Computed values

compound & symmetry & system & method & remark & result & experiment \\
\hline
YWB4 & Pbam & - & HSE06 hybrid DFT & - & κ$_{ph}$ at 300 K along the most thermally conductive direction, from the BTE at the HSE06 level 61.47 W m-1 K-1 & - \\
Mg$_{5}$ZnO$_{6}$ & C2/m, monoclinic & - & HSE06 hybrid DFT & - & κ$_{ph}$ at 300 K along the most thermally conductive direction, from the BTE at the HSE06 level 18.46 W m-1 K-1 & - \\
polar Dion–Jacobson phase CsNdNb$_{2}$O$_{7}$ & - & - & HSE06 hybrid DFT & - & κ$_{ph}$ at 300 K along the most thermally conductive direction, from the BTE at the HSE06 level 3.25 W m-1 K-1 & - \\
Cd4OS3 & P-43m & - & HSE06 hybrid DFT & - & κ$_{ph}$ at 300 K along the most thermally conductive direction, from the BTE at the HSE06 level 8.14 W m-1 K-1 & - \\
Li$_{3}$Ni$_{5}$O$_{10}$ & P$\bar{1}$, triclinic & temperature: 300 & HSE06 hybrid DFT & without scattering by spins, k-mesh untested & κ$_{ph}$ at 300 K along the most thermally conductive direction, from the BTE at the HSE06 level 12.20 W m-1 K-1; Tr(κ$_{L}$)/3 of the isotope-pure crystal at 300 K from the phonon Boltzmann equation with HSE06 7.73 W m-1 K-1; 300 K lattice thermal conductivity (LTC) along a from the Peierls–Boltzmann equation using HSE06 10.93 W m-1 K-1; lattice contribution to the thermal conductivity along b at 300 K (Boltzmann transport, HSE06 hybrid functional) 3.91 W m-1 K-1; lattice thermal cond. κ$_{latt}$ ∥ c (T = 300 K, HSE06, Boltzmann eq.) 5.34 W m-1 K-1 & - \\
stannite Cu$_{2}$ZnSiTe$_{4}$ & - & temperature: 300 & HSE06 hybrid DFT & - & κ$_{ph}$ at 300 K along the most thermally conductive direction, from the BTE at the HSE06 level 7.79 W m-1 K-1; Tr(κ$_{L}$)/3 of the isotope-pure crystal at 300 K from the phonon Boltzmann equation with HSE06 7.40 W m-1 K-1; 4ph share of the total scattering rate of heat-carrying phonons at 300 K (HSE06 phonon BTE) 14.7 %; HSE06 BTE mean free path Λ$_{50}$ at 50% thermal conductivity accumulation at 300 K 131.3 nm; 300 K lattice thermal conductivity (LTC) along a from the Peierls–Boltzmann equation using HSE06 7.79 W m-1 K-1; lattice contribution to the thermal conductivity along b at 300 K (Boltzmann transport, HSE06 hybrid functional) 7.79 W m-1 K-1 & - \\
Cu$_{2}$MgSiSeS$_{3}$ & Cm, monoclinic & - & HSE06 hybrid DFT & - & κ$_{ph}$ at 300 K along the most thermally conductive direction, from the BTE at the HSE06 level 5.21 W m-1 K-1 & - \\
CdGaSbTe & R3m, rhombohedral & temperature: 300 & HSE06 hybrid DFT & - & κ$_{ph}$ at 300 K along the most thermally conductive direction, from the BTE at the HSE06 level 8.65 W m-1 K-1; Tr(κ$_{L}$)/3 of the isotope-pure crystal at 300 K from the phonon Boltzmann equation with HSE06 8.25 W m-1 K-1; 4ph share of the total scattering rate of heat-carrying phonons at 300 K (HSE06 phonon BTE) 18.3 %; HSE06 BTE mean free path Λ$_{50}$ at 50% thermal conductivity accumulation at 300 K 65.9 nm; 300 K lattice thermal conductivity (LTC) along a from the Peierls–Boltzmann equation using HSE06 8.65 W m-1 K-1; lattice contribution to the thermal conductivity along b at 300 K (Boltzmann transport, HSE06 hybrid functional) 8.65 W m-1 K-1 & - \\
Ba2CaWO6 & I4/m & temperature: 300 & HSE06 hybrid DFT & - & κ$_{ph}$ at 300 K along the most thermally conductive direction, from the BTE at the HSE06 level 1.43 W m-1 K-1; Tr(κ$_{L}$)/3 of the isotope-pure crystal at 300 K from the phonon Boltzmann equation with HSE06 1.38 W m-1 K-1; 4ph share of the total scattering rate of heat-carrying phonons at 300 K (HSE06 phonon BTE) 28.0 %; HSE06 BTE mean free path Λ$_{50}$ at 50% thermal conductivity accumulation at 300 K 1.6 nm; 300 K lattice thermal conductivity (LTC) along a from the Peierls–Boltzmann equation using HSE06 1.35 W m-1 K-1; lattice contribution to the thermal conductivity along b at 300 K (Boltzmann transport, HSE06 hybrid functional) 1.35 W m-1 K-1 & - \\
CuMgV$_{2}$O$_{7}$ & Cc, monoclinic & temperature: 300 & HSE06 hybrid DFT & without scattering by spins & κ$_{ph}$ at 300 K along the most thermally conductive direction, from the BTE at the HSE06 level 2.64 W m-1 K-1; Tr(κ$_{L}$)/3 of the isotope-pure crystal at 300 K from the phonon Boltzmann equation with HSE06 2.12 W m-1 K-1; 300 K lattice thermal conductivity (LTC) along a from the Peierls–Boltzmann equation using HSE06 1.83 W m-1 K-1; lattice contribution to the thermal conductivity along b at 300 K (Boltzmann transport, HSE06 hybrid functional) 2.08 W m-1 K-1; lattice thermal cond. κ$_{latt}$ ∥ c (T = 300 K, HSE06, Boltzmann eq.) 2.63 W m-1 K-1 & - \\
InAlP$_{2}$ & P$\bar{4}$m2, tetragonal & - & HSE06 hybrid DFT & - & κ$_{ph}$ at 300 K along the most thermally conductive direction, from the BTE at the HSE06 level 44.04 W m-1 K-1 & - \\
Mg3ZnO4 & Pmn21 & - & HSE06 hybrid DFT & - & κ$_{ph}$ at 300 K along the most thermally conductive direction, from the BTE at the HSE06 level 36.22 W m-1 K-1; HSE06 isotope effect P = κ$_{pure}$/κ$_{nat}$ − 1 on the lattice thermal conductivity at 300 K 7.0 % & - \\
chalcopyrite MgSiAs2 & I-42d & temperature: 300 & HSE06 hybrid DFT & - & κ$_{ph}$ at 300 K along the most thermally conductive direction, from the BTE at the HSE06 level 19.98 W m-1 K-1; Tr(κ$_{L}$)/3 of the isotope-pure crystal at 300 K from the phonon Boltzmann equation with HSE06 20.20 W m-1 K-1; 4ph share of the total scattering rate of heat-carrying phonons at 300 K (HSE06 phonon BTE) 10.8 %; HSE06 BTE mean free path Λ$_{50}$ at 50% thermal conductivity accumulation at 300 K 228.5 nm; 300 K lattice thermal conductivity (LTC) along a from the Peierls–Boltzmann equation using HSE06 19.98 W m-1 K-1; lattice contribution to the thermal conductivity along b at 300 K (Boltzmann transport, HSE06 hybrid functional) 19.98 W m-1 K-1 & - \\
SrZnFe(PO4)2 & P-1 & temperature: 300 & HSE06 hybrid DFT & without scattering by spins & κ$_{ph}$ at 300 K along the most thermally conductive direction, from the BTE at the HSE06 level 2.42 W m-1 K-1; Tr(κ$_{L}$)/3 of the isotope-pure crystal at 300 K from the phonon Boltzmann equation with HSE06 2.12 W m-1 K-1; 300 K lattice thermal conductivity (LTC) along a from the Peierls–Boltzmann equation using HSE06 2.37 W m-1 K-1; lattice contribution to the thermal conductivity along b at 300 K (Boltzmann transport, HSE06 hybrid functional) 2.06 W m-1 K-1; lattice thermal cond. κ$_{latt}$ ∥ c (T = 300 K, HSE06, Boltzmann eq.) 2.00 W m-1 K-1 & - \\
LuAuO$_{2}$ & R$\bar{3}$m, rhombohedral & - & HSE06 hybrid DFT & - & κ$_{ph}$ at 300 K along the most thermally conductive direction, from the BTE at the HSE06 level 20.14 W m-1 K-1 & - \\
γ-Ca$_{2}$SiO$_{4}$ & - & temperature: 300 & HSE06 hybrid DFT & - & κ$_{ph}$ at 300 K along the most thermally conductive direction, from the BTE at the HSE06 level 8.30 W m-1 K-1; Tr(κ$_{L}$)/3 of the isotope-pure crystal at 300 K from the phonon Boltzmann equation with HSE06 7.02 W m-1 K-1; 4ph share of the total scattering rate of heat-carrying phonons at 300 K (HSE06 phonon BTE) 4.5 %; HSE06 BTE mean free path Λ$_{50}$ at 50% thermal conductivity accumulation at 300 K 27.5 nm; 300 K lattice thermal conductivity (LTC) along a from the Peierls–Boltzmann equation using HSE06 4.99 W m-1 K-1; lattice contribution to the thermal conductivity along b at 300 K (Boltzmann transport, HSE06 hybrid functional) 7.40 W m-1 K-1 & - \\
CaCu$_{2}$O$_{4}$ & I4$_{1}$/a, tetragonal & - & HSE06 hybrid DFT & - & κ$_{ph}$ at 300 K along the most thermally conductive direction, from the BTE at the HSE06 level 18.72 W m-1 K-1; HSE06 isotope effect P = κ$_{pure}$/κ$_{nat}$ − 1 on the lattice thermal conductivity at 300 K 1.18 % & - \\
ordered chalcopyrite ZnSnP$_{2}$ & - & temperature: 300 & HSE06 hybrid DFT & - & κ$_{ph}$ at 300 K along the most thermally conductive direction, from the BTE at the HSE06 level 38.90 W m-1 K-1; Tr(κ$_{L}$)/3 of the isotope-pure crystal at 300 K from the phonon Boltzmann equation with HSE06 42.43 W m-1 K-1; 4ph share of the total scattering rate of heat-carrying phonons at 300 K (HSE06 phonon BTE) 12.9 %; HSE06 BTE mean free path Λ$_{50}$ at 50% thermal conductivity accumulation at 300 K 432.8 nm; 300 K lattice thermal conductivity (LTC) along a from the Peierls–Boltzmann equation using HSE06 37.06 W m-1 K-1; lattice contribution to the thermal conductivity along b at 300 K (Boltzmann transport, HSE06 hybrid functional) 37.06 W m-1 K-1 & thermal conductivity = 4.2 W/(m K) (polycrystal, 300 K, flash thermal diffusivity) \\
Ba$_{4}$Hf$_{3}$O$_{10}$ & I4/mmm, tetragonal & temperature: 300 & HSE06 hybrid DFT & - & κ$_{ph}$ at 300 K along the most thermally conductive direction, from the BTE at the HSE06 level 4.60 W m-1 K-1; Tr(κ$_{L}$)/3 of the isotope-pure crystal at 300 K from the phonon Boltzmann equation with HSE06 3.89 W m-1 K-1; 4ph share of the total scattering rate of heat-carrying phonons at 300 K (HSE06 phonon BTE) 18.2 %; HSE06 BTE mean free path Λ$_{50}$ at 50% thermal conductivity accumulation at 300 K 8.9 nm; 300 K lattice thermal conductivity (LTC) along a from the Peierls–Boltzmann equation using HSE06 4.60 W m-1 K-1; lattice contribution to the thermal conductivity along b at 300 K (Boltzmann transport, HSE06 hybrid functional) 4.60 W m-1 K-1 & - \\
Bi4Ge3O12 & I-43d & temperature: 300 & HSE06 hybrid DFT & - & κ$_{ph}$ at 300 K along the most thermally conductive direction, from the BTE at the HSE06 level 2.16 W m-1 K-1; Tr(κ$_{L}$)/3 of the isotope-pure crystal at 300 K from the phonon Boltzmann equation with HSE06 2.18 W m-1 K-1; 4ph share of the total scattering rate of heat-carrying phonons at 300 K (HSE06 phonon BTE) 11.0 %; HSE06 BTE mean free path Λ$_{50}$ at 50% thermal conductivity accumulation at 300 K 64.1 nm; 300 K lattice thermal conductivity (LTC) along a from the Peierls–Boltzmann equation using HSE06 2.16 W m-1 K-1; lattice contribution to the thermal conductivity along b at 300 K (Boltzmann transport, HSE06 hybrid functional) 2.16 W m-1 K-1 & thermal conductivity = 2.59 W/(m K) (eulytine, single crystal, 300 K) \\
BaGa$_{2}$O$_{4}$ & P2$_{1}$/m, monoclinic & temperature: 300 & HSE06 hybrid DFT & - & κ$_{ph}$ at 300 K along the most thermally conductive direction, from the BTE at the HSE06 level 7.36 W m-1 K-1; Tr(κ$_{L}$)/3 of the isotope-pure crystal at 300 K from the phonon Boltzmann equation with HSE06 5.47 W m-1 K-1; 4ph share of the total scattering rate of heat-carrying phonons at 300 K (HSE06 phonon BTE) 6.7 %; HSE06 BTE mean free path Λ$_{50}$ at 50% thermal conductivity accumulation at 300 K 22.6 nm; 300 K lattice thermal conductivity (LTC) along a from the Peierls–Boltzmann equation using HSE06 7.35 W m-1 K-1; lattice contribution to the thermal conductivity along b at 300 K (Boltzmann transport, HSE06 hybrid functional) 5.63 W m-1 K-1 & - \\
pyroxene-type BiGaO$_{3}$ & - & temperature: 300 & HSE06 hybrid DFT & - & κ$_{ph}$ at 300 K along the most thermally conductive direction, from the BTE at the HSE06 level 4.26 W m-1 K-1; Tr(κ$_{L}$)/3 of the isotope-pure crystal at 300 K from the phonon Boltzmann equation with HSE06 2.92 W m-1 K-1; 4ph share of the total scattering rate of heat-carrying phonons at 300 K (HSE06 phonon BTE) 13.2 %; HSE06 BTE mean free path Λ$_{50}$ at 50% thermal conductivity accumulation at 300 K 10.7 nm; 300 K lattice thermal conductivity (LTC) along a from the Peierls–Boltzmann equation using HSE06 4.26 W m-1 K-1; lattice contribution to the thermal conductivity along b at 300 K (Boltzmann transport, HSE06 hybrid functional) 2.77 W m-1 K-1 & - \\
MgZn$_{2}$Se$_{3}$ & Cc, monoclinic & - & HSE06 hybrid DFT & - & κ$_{ph}$ at 300 K along the most thermally conductive direction, from the BTE at the HSE06 level 12.23 W m-1 K-1 & - \\
TiGe2O6 & C2/c & temperature: 300 & HSE06 hybrid DFT & - & κ$_{ph}$ at 300 K along the most thermally conductive direction, from the BTE at the HSE06 level 6.02 W m-1 K-1; Tr(κ$_{L}$)/3 of the isotope-pure crystal at 300 K from the phonon Boltzmann equation with HSE06 4.39 W m-1 K-1; 4ph share of the total scattering rate of heat-carrying phonons at 300 K (HSE06 phonon BTE) 24.5 %; HSE06 BTE mean free path Λ$_{50}$ at 50% thermal conductivity accumulation at 300 K 10.6 nm; 300 K lattice thermal conductivity (LTC) along a from the Peierls–Boltzmann equation using HSE06 3.56 W m-1 K-1; lattice contribution to the thermal conductivity along b at 300 K (Boltzmann transport, HSE06 hybrid functional) 3.66 W m-1 K-1 & - \\
AlSiP & R3m & - & HSE06 hybrid DFT & - & κ$_{ph}$ at 300 K along the most thermally conductive direction, from the BTE at the HSE06 level 89.19 W m-1 K-1 & - \\
Hg$_{3}$ZnTe$_{4}$ & I$\bar{4}$2m, tetragonal & temperature: 300 & HSE06 hybrid DFT & k-mesh untested & κ$_{ph}$ at 300 K along the most thermally conductive direction, from the BTE at the HSE06 level 1.02 W m-1 K-1; Tr(κ$_{L}$)/3 of the isotope-pure crystal at 300 K from the phonon Boltzmann equation with HSE06 1.02 W m-1 K-1; 300 K lattice thermal conductivity (LTC) along a from the Peierls–Boltzmann equation using HSE06 1.01 W m-1 K-1; lattice contribution to the thermal conductivity along b at 300 K (Boltzmann transport, HSE06 hybrid functional) 1.01 W m-1 K-1; lattice thermal cond. κ$_{latt}$ ∥ c (T = 300 K, HSE06, Boltzmann eq.) 1.02 W m-1 K-1 & - \\
GaSb & - & temperature: 300 & HSE06 hybrid DFT & - & κ$_{ph}$ at 300 K along the most thermally conductive direction, from the BTE at the HSE06 level 39.48 W m-1 K-1; Tr(κ$_{L}$)/3 of the isotope-pure crystal at 300 K from the phonon Boltzmann equation with HSE06 40.44 W m-1 K-1; 4ph share of the total scattering rate of heat-carrying phonons at 300 K (HSE06 phonon BTE) 20.3 %; HSE06 BTE mean free path Λ$_{50}$ at 50% thermal conductivity accumulation at 300 K 675.3 nm; 300 K lattice thermal conductivity (LTC) along a from the Peierls–Boltzmann equation using HSE06 39.48 W m-1 K-1; lattice contribution to the thermal conductivity along b at 300 K (Boltzmann transport, HSE06 hybrid functional) 39.48 W m-1 K-1 & thermal conductivity = 0.33 W/(cm K) (cubic, 300 K) \\
FeSi-type OsSi & P213 & - & HSE06 hybrid DFT & - & κ$_{ph}$ at 300 K along the most thermally conductive direction, from the BTE at the HSE06 level 21.24 W m-1 K-1 & - \\
Mg$_{4}$ZnS$_{5}$ & R3m, rhombohedral & - & HSE06 hybrid DFT & - & κ$_{ph}$ at 300 K along the most thermally conductive direction, from the BTE at the HSE06 level 20.11 W m-1 K-1 & - \\
Sc2MoO6 & P321 & temperature: 300 & HSE06 hybrid DFT & - & κ$_{ph}$ at 300 K along the most thermally conductive direction, from the BTE at the HSE06 level 2.86 W m-1 K-1; Tr(κ$_{L}$)/3 of the isotope-pure crystal at 300 K from the phonon Boltzmann equation with HSE06 2.86 W m-1 K-1; 4ph share of the total scattering rate of heat-carrying phonons at 300 K (HSE06 phonon BTE) 9.6 %; HSE06 BTE mean free path Λ$_{50}$ at 50% thermal conductivity accumulation at 300 K 32.8 nm; 300 K lattice thermal conductivity (LTC) along a from the Peierls–Boltzmann equation using HSE06 2.84 W m-1 K-1; lattice contribution to the thermal conductivity along b at 300 K (Boltzmann transport, HSE06 hybrid functional) 2.84 W m-1 K-1 & - \\
Ga2GeSe & I-42d & - & HSE06 hybrid DFT & - & κ$_{ph}$ at 300 K along the most thermally conductive direction, from the BTE at the HSE06 level 9.18 W m-1 K-1 & - \\
MgCd$_{2}$Te$_{3}$ & Imm2, orthorhombic & temperature: 300 & HSE06 hybrid DFT & - & κ$_{ph}$ at 300 K along the most thermally conductive direction, from the BTE at the HSE06 level 5.88 W m-1 K-1; Tr(κ$_{L}$)/3 of the isotope-pure crystal at 300 K from the phonon Boltzmann equation with HSE06 5.61 W m-1 K-1; 4ph share of the total scattering rate of heat-carrying phonons at 300 K (HSE06 phonon BTE) 19.5 %; HSE06 BTE mean free path Λ$_{50}$ at 50% thermal conductivity accumulation at 300 K 197.3 nm; 300 K lattice thermal conductivity (LTC) along a from the Peierls–Boltzmann equation using HSE06 5.88 W m-1 K-1; lattice contribution to the thermal conductivity along b at 300 K (Boltzmann transport, HSE06 hybrid functional) 5.15 W m-1 K-1 & - \\